Ag2ZnO2 (P43212)
functional: DFT (r2SCAN)
principal EFG component V<sub>zz</sub> at the O site: 2.03 ×10²¹ V/m²
quadrupole asymmetry parameter for oxygen: 0.53
absolute value of the nuclear quadrupole coupling constant of oxygen: 1.26 MHz
highest nuclear quadrupole resonance frequency of oxygen: 0.359 MHz

Ba<sub>2</sub>InGaSe<sub>5</sub> (Cmc2<sub>1</sub>)
functional: r2SCAN+rVV10
Ga–Se nearest-neighbor distance: 2.37 Å
In–Se nearest-neighbor distance: 2.60 Å
Ba–Se nearest-neighbor distance: 3.22 Å

K<sub>3</sub>Ta<sub>2</sub>AsSe<sub>11</sub> (Cc)
functional: r2SCAN+rVV10
3p orbital population per K atom (occupied states): 6.0
occupied K 3p band centre relative to the VBM: -13.44 eV
5d orbital population per Ta atom (occupied states): 3.8
4s orbital population per As atom (occupied states): 1.8
occupied As 4s band centre relative to the VBM: -10.54 eV
4p orbital population per As atom (occupied states): 3.0

LaPd<sub>4</sub>B (P6/mmm)
functional: DFT (r2SCAN)
interband part of Im ε(ω) at a photon energy of 0.5 eV: 51
interband part of Im ε(ω) at a photon energy of 0.75 eV: 33
interband part of Im ε(ω) at a photon energy of 1 eV: 30
interband part of Im ε(ω) at a photon energy of 1.25 eV: 30
interband part of Im ε(ω) at a photon energy of 1.5 eV: 24
interband part of Im ε(ω) at a photon energy of 2 eV: 23

Ti<sub>3</sub>Ni<sub>2</sub>Pd<sub>2</sub>As<sub>4</sub> (Pm)
functional: DFT (r2SCAN)
C11: 193 GPa
C12: 105 GPa
C13: 97.7 GPa
C22: 217 GPa
C23: 120 GPa
C33: 258 GPa

Rh<sub>2</sub>PdSn (I4/mmm)
functional: DFT (r2SCAN)
net magnetization: 0.17 Bohr magnetons per atom

Tl<sub>3</sub>Ca<sub>2</sub>TaS<sub>6</sub> (C2/m)
functional: r2SCAN+rVV10
m<sub>h</sub> at 11° to the (001) plane normal: 0.16 m_e
effective hole mass along a direction 11° from the a axis: 0.48 m_e
b-axis hole mass m<sub>h</sub>,b: 0.56 m_e

PaOsSn (P-62m)
functional: DFT (r2SCAN)
mean ε2 over 800–2500 nm (interband only, no Drude term): 25

CaFeOSe (Cmc2<sub>1</sub>)
functional: DFT (r2SCAN)
maximum integrated spin magnetization within an atomic sphere: 3.03 Bohr magnetons
average spin splitting in the highest 1 eV of occupied states: 0.008 eV
mean spin-splitting energy over the first 1 eV of the unoccupied bands: 0.020 eV
energy of the lowest competing magnetic order relative to the lowest altermagnetic order: 1.4 meV per magnetic atom
measured: ordered moment = 3.52 μB (for Fe, 5 K, powder neutron diffraction)

La<sub>2</sub>Mg<sub>3</sub>Pd<sub>2</sub> (C2/m)
functional: DFT (r2SCAN)
450 nm reflectance: 52 %
550 nm reflectance: 62 %
633 nm reflectance: 64 %
650 nm reflectance: 64 %

RbLi2H3 (No. 139)
functional: DFT (r2SCAN)
Li–H nearest-neighbor distance: 1.92 Å
Rb–H nearest-neighbor distance: 2.81 Å

HfZr<sub>3</sub>Sn<sub>2</sub>N<sub>2</sub> (P3m1)
functional: DFT (r2SCAN)
mean ε2 over 800–2500 nm (interband only, no Drude term): 32